Simulation summary

Task: estimate the r²SCAN+rVV10 result for monoclinic Na2Ca3Sb4 (space group P21).
Answer: theoretical smallest direct gap 0.75 eV

Task: estimate the DFT-HSE06 result for trigonal Cs5H23 (space group P3).
Answer: theoretical smallest direct gap 3.43 eV

Q: What does DFT-HSE06 give for rhombohedral Lu2CCl2 (space group R-3m)?
A: The theoretical smallest direct gap is 1.85 eV.

Task: estimate the r²SCANh result for cubic ThNH (space group F-43m).
Answer: theoretical smallest direct gap 4.17 eV, D_calc 9.39 g/cc and energy relative to competing phases -174 meV atom⁻¹

Q: What does DFT-HSE06 give for Sr3Er2O6 (space group R-3c) (remark: 4f levels left out)?
A: The theoretical smallest direct gap is 5.19 eV.

Task: estimate the DFT-HSE06 result for Sr2MgP2 (space group Ibam).
Answer: theoretical smallest direct gap 1.98 eV and D_calc 3.27 g/cc

Q: What does r²SCAN+rVV10 give for rhombohedral FeSbSe3 (space group R3m)?
A: The theoretical smallest direct gap is 0.28 eV.

Task: estimate the DFT-HSE06 result for NaBiF4 (space group Pmmn).
Answer: theoretical smallest direct gap 6.25 eV and D_calc 5.57 g/cc

Task: estimate the r²SCAN+rVV10 result for monoclinic U2O3Cl4 (space group P2/m).
Answer: theoretical smallest direct gap 1.08 eV

Q: What does DFT-r2SCAN give for orthorhombic AgNO3 (space group Pnma)?
A: The theoretical smallest direct gap is 2.43 eV.

Task: estimate the HSEsol result for cubic CsRbGe2Br6 (space group Fm-3m).
Answer: theoretical smallest direct gap 0.76 eV, D_calc 4.29 g/cc and energy relative to competing phases 14 meV atom⁻¹

Q: What does DFT-HSE06 give for Li3Sc3Te2O12 (space group R3)?
A: The theoretical smallest direct gap is 5.54 eV.

Task: estimate the r²SCAN+rVV10 result for wolframite InTaO4 (space group P2/c).
Answer: theoretical smallest direct gap 4.47 eV

Task: estimate the DFT-HSE06 result for CaAg2O2 (space group P41212).
Answer: theoretical smallest direct gap 2.32 eV, D_calc 5.47 g/cc and energy relative to competing phases 16 meV atom⁻¹

Task: estimate the HSEsol result for rhombohedral Mg3CdS4 (space group R-3m).
Answer: theoretical smallest direct gap 3.29 eV, D_calc 3.64 g/cc and energy relative to competing phases 37 meV atom⁻¹

Task: estimate the DFT-r2SCAN result for tetragonal ZnGa2GeAs4 (space group I-4).
Answer: theoretical smallest direct gap 0.49 eV

Q: What does DFT-HSE06 give for orthorhombic CsCuZrTe3 (space group Cmcm)?
A: The theoretical smallest direct gap is 0.20 eV.

Q: What does DFT-r2SCAN give for trigonal Mn3Ta6O11 (space group P-3m1)?
A: The theoretical smallest direct gap is 1.06 eV.

Q: What does DFT-HSE06 give for monoclinic TmO(OH) (remark: 4f levels left out)?
A: The theoretical smallest direct gap is 5.74 eV.

Task: estimate the r²SCAN+rVV10 result for trigonal Cs2KBiBr6 (space group P-3m1).
Answer: theoretical smallest direct gap 3.69 eV

Q: What does DFT-r2SCAN give for hexagonal Sr2SbI (space group P63/mmc)?
A: The theoretical smallest direct gap is 1.85 eV.

When Cu2HgI4 (I-42m) is measured, the band gap is 1.96 eV (film, optical measurement).
Q: What does DFT-HSE06 give for tetragonal Cu2HgI4 (space group I-4)?
A: The theoretical smallest direct gap is 1.71 eV.

Task: estimate the DFT-HSE06 result for tetragonal LaTaO4 (space group I41/a).
Answer: theoretical smallest direct gap 6.56 eV and D_calc 7.53 g/cc

Task: estimate the DFT-HSE06 result for SrCaH4 (space group P21/m).
Answer: theoretical smallest direct gap 4.79 eV

Q: What does DFT-HSE06 give for orthorhombic Rb2AgAuCl4 (space group Fmmm)?
A: The theoretical smallest direct gap is 4.30 eV.

Q: What does DFT-HSE06 give for Ag2CdO4 (space group I41/a)?
A: The theoretical smallest direct gap is 2.16 eV.

Experiment gives LaWN3 (R3c) a smallest direct gap of 2.2 eV (powder).
Q: What does DFT-HSE06 give for perovskite LaWN3?
A: The theoretical smallest direct gap is 2.24 eV.

Task: estimate the DFT-HSE06 result for triclinic IrCl2F4 (space group P-1).
Answer: theoretical smallest direct gap 2.05 eV and D_calc 3.34 g/cc

Task: estimate the DFT-HSE06 result for monoclinic RaPdI4 (space group P21/c).
Answer: theoretical smallest direct gap 2.28 eV

Task: estimate the DFT-HSE06 result for hexagonal Ra2SrAg3Sb3 (space group P6322).
Answer: theoretical smallest direct gap 0.83 eV

Task: estimate the DFT-HSE06 result for Cs2Ca3Ge8 (space group R-3).
Answer: theoretical smallest direct gap 1.30 eV

Task: estimate the DFT-HSE06 result for Rb2CuVS4 (space group Fddd).
Answer: theoretical smallest direct gap 2.25 eV